Computed values

We ran DFT (r2SCAN) on neutral antisite Se on the P sublattice in copper selenophosphate (P4̄3m, cubic) (32-atom simulation cell) and found that its mean outward shift of the defect site's first shell of neighbours is 0.269 Å and its largest shift of a host atom is 0.269 Å.
We ran DFT (r2SCAN) on the (11-20) surface of TaWMo2P4 (P3m1) (6.4 Å film) and found that its surface energy is 2.52 J/m².
We ran r²SCAN+rVV10 on substitutional Cd on the In site (site 2 of 7) in In₇P₆As (R3m, rhombohedral) (1 out of 21) and found that its calculated widest gap near the Fermi level is 0.682 eV and its calculated gap between filled and empty levels is 0.000 eV.
When substitutional Fe on the Co site in La₅Co₂Sn (Fmmm, orthorhombic) (1 out of 8) is calculated with hybrid DFT (HSE06) (remark: doubtful: it includes the strain energy of another functional's geometry), the substitution energy is 1.40 eV.
When the (110) surface of Ni3Te2Se4 (C2/m) (3.6 Å film) is calculated with SOGGA, the work function is 4.72 eV.
When Si2SSe3 (Cm) is calculated with B3PW91, the calculated widest gap near the Fermi level is 3.329 eV and the calculated gap between filled and empty levels is 3.329 eV.
We ran DFT (r2SCAN) on substitutional S on the N site (site 1 of 6) in In₅Al₃N₈ (Pm, monoclinic) (1 out of 16) and found that its substitution energy is 1.07 eV.
When Au₃Zn (P6̄m2, hexagonal) is calculated with DFT (PBEsol), the calculated band gap is 0.00 eV.
When IrNi₆Cu (Fmmm, orthorhombic) is calculated with DFT (PBEsol), the net magnetic moment is 0.39 μB per atom.
When the Ta₁₁W (010) surface (Cmmm, orthorhombic) (t_film = 20.8 Å) is calculated with DFT (r2SCAN), the work function is 4.83 eV.
When ScPd2Sn (Fm-3m) is measured, the volume is 17.19 Å³/atom (diffraction). We ran PET-MAD-S 1.6 (machine-learned potential) on ScPd₂Sn (P6₃/mmc, hexagonal) and found that its volume is 18.5 Å³ per atom.
When TiV2SnO (Cmcm) is calculated with optPBE-vdW, the density of states within about 0.4 eV of the Fermi level is 0.706 states/eV per atom.
When substitutional Zn on the Ga site in HfZr₂Ga₂ (P4/mbm, tetragonal) (1 out of 12) is calculated with DFT (r2SCAN), the density of states within about 0.4 eV of the Fermi level is 1.005 states/eV per atom.
We ran SevenNet-0 (machine-learned potential) on the (100) surface of Mn2FeCo (I-4m2) (3.5 Å film) and found that its surface energy is 1.94 J/m².
We ran DFT (r2SCAN) on Ta3V3N10 (Amm2) (remark: doubtful: the cell and its end members may not have kept one structure) and found that its energy of mixing from Ta3N5 and V3N5 in the Cmcm structure is 34.45 meV/atom.
We ran DFT (r2SCAN) on substitutional Zr on the vanadium site in vanadium aluminium carbide MAX phase (P6₃/mmc, hexagonal) (1 out of 16) and found that its lattice constant a is 2.910 Å, its lattice constant c is 13.24 Å, its mean distance from the doped site to its 3 nearest neighbours is 2.195 Å and its change in volume per atom is 2.844 %.